We ran SOGGA on PdAg2CuIn2 in P3m1 and found that its electronic density of states near the Fermi level (within about 0.2 eV) is 0.258 states/eV per atom.
We ran r2SCAN on K3In2Br5 in I4/mmm and found that its E_f is -1.57 eV atom⁻¹.
We ran SG4 on triclinic MgGaScSe2STe in #1 (remark: doubtful: it includes the strain energy of another functional's geometry) and found that its E_f is -0.89 eV atom⁻¹.
We ran HSE06 on tetragonal MgCdHg2Te4 in #119 and found that its computed E_g is 0.00 eV.
When rhombohedral CdHg3S2Te2 in #160 (uniaxially strained by -2% along [1-100]) is calculated with r2SCAN, the strain-induced change in total energy is 1.372 meV per atom and the σ_uniaxial (tensile > 0) is -0.731 GPa.
We ran optB88-vdW on monoclinic HfVO4 in #12 ((001)-plane biaxial strain: +2.4%) and found that its computed E_g is 0.46 eV.
We ran PET-OMAD-S (machine-learned potential) on cubic V3InN in #221 and found that its volume per atom is 12.5 Å^3/atom.
When tetragonal ScPtCo2 in #123 (FM configuration) is calculated with TM, the magnetic moment is 0.70 Bohr magnetons per atom.
When trigonal In5AlP4Sb2 in #156 (at the lattice parameters of In5AlAs4Sb2) is calculated with PET-OMAD-S (machine-learned potential), the elastic stiffness constant C44 is 22.05 GPa, the Poisson's ratio from the Hill-averaged bulk and shear moduli is 0.250, the longitudinal acoustic velocity (polycrystalline average) is 3.950 km s⁻¹, the transverse elastic wave velocity in the polycrystal is 2.281 km s⁻¹ and the θ_D from the mean sound velocity is 244.4 K.
We ran SevenNet-l3i5 (machine-learned potential) on triclinic HgGa2Te2Se2 in #1 and found that its E_f is -0.40 eV atom⁻¹.
When C15 ZrFe2 in Fd-3m is calculated with r2SCAN+rVV10, the magnetic moment is 1.11 Bohr magnetons per atom. In the lab, it shows a saturation moment per atom of 1.153 μB (single crystal, 4.2 K, saturation magnetization).
We ran LDA on RbNa5As2 in Immm and found that its volume per atom is 29.6 Å^3/atom.
When orthorhombic Co6HfZrTiSi6 in #42 is calculated with PET-OMat-S (machine-learned potential), the volume per atom is 13.3 Å^3/atom.
When tetragonal LaAlO in #129 ((001)-plane biaxial strain: -1%) is calculated with PET-OMat-S (machine-learned potential), the volume per atom is 22.3 Å^3/atom.
When monoclinic InTaP2O8 in #12 is calculated with SevenNet-0 (machine-learned potential), the incompressibility is 32 GPa.
We ran PBEsol on MgMnTeO6 in P312 (at 4 GPa) (remark: not the ground state) and found that its magnetic moment is 0.33 Bohr magnetons per atom.
We ran r2SCAN on cubic V (vanadium metal) in #223 and found that its unit-cell edge length a is 4.769 Å, its ρ is 6.238 g/cm³ and its mean nearest-neighbour distance is 2.455 Å. Measurements on V (Im-3m) find a density of 6100 kg/m³ (at STP).
We ran PBEsol on orthorhombic Sr2Ta2O7 (strontium pyrotantalate) in #36 (uniaxial ε_[010] = +1.5%, ε_⊥ = 0) (remark: doubtful) and found that its hole effective mass (harmonic mean over directions) is 1.844 m_0.
When In6Se3S2 in R-3m is calculated with r2SCAN, the volume per atom is 25.8 Å^3/atom.
When triclinic Hg3GeO4 in #1 ((100)-plane biaxial strain: -0.75%) is calculated with r2SCAN+D3(BJ), the volume per atom is 17.2 Å^3/atom.
We ran rVV10 on monoclinic C2H2N6O4 in #14 (at 4.5 gigapascals) and found that its wavenumber of the lowest-lying optical phonon at the Brillouin zone centre (negative if imaginary) is 47.98 cm^-1.
We ran r2SCAN on tetragonal Au4Pb in #87 and found that its ρ is 16.45 g/cm³, its mean nearest-neighbour distance is 2.851 Å, its unit-cell edge length a is 7.726 Å, its c-axis lattice parameter is 3.365 Å and its average nearest-neighbor distance at the 12-coordinate Pb site is 3.223 Å.
When rhombohedral barium bismuth oxide (uniaxially strained by -3% along [0001]) is calculated with PBEsol, the computed lowest direct band-gap energy E_dir is 0.984 eV.
We ran r2SCAN on rhombohedral Al7Sb5As2 in #160 and found that its ρ is 4.073 g/cm³, its mean nearest-neighbour distance is 2.586 Å, its unit-cell edge length a is 4.272 Å, its c-axis lattice parameter is 73.31 Å and its average nearest-neighbor distance at the 4-coordinate Sb site is 2.648 Å.